Experiment gives WO2 (P21/c) a volume of 11.09 Å³/atom (diffraction). Within GGA-PBE, rutile tungsten(IV) oxide is found to have an atomic volume of 11.2 Å^3/atom.
In the lab, Sb2SeTe2 (R-3m) shows a volume of 30.32 Å³/atom (302 K, diffraction). tetradymite-type Sb2SeTe2 (R-3m) was studied in PBE+D3(BJ), where its atomic volume equals 29.6 Å^3/atom.